Calculated properties

Task: estimate the r2SCAN result for ordered InAl0.5Ga0.5Se3 (space group #1) (P = 4 GPa).
Answer: static relative permittivity 10.5

Task: estimate the OFR2 result for monoclinic HfO2 (space group P21/c).
Answer: volume per atom 11.3 Å³/atom
In the lab, HfO2 (P21/c) shows a volume of 11.53 Å³/atom (diffraction).

Q: What does r2SCAN give for gallium oxide (Ga2O3) (space group #148) (P = 6 GPa) (remark: without LO-TO splitting)?
A: The ω_max(Γ) is 721 1/cm.
In the lab, Ga2O3 (β, C2/m) at ambient pressure shows a highest zone-centre phonon of 766.7 cm⁻¹ (298 K, Ag(10), highest Raman-active mode).

Task: estimate the BEEF-vdW result for Al4 Au1 Zn1 (space group #141).
Answer: heat of formation -0.12 eV atom⁻¹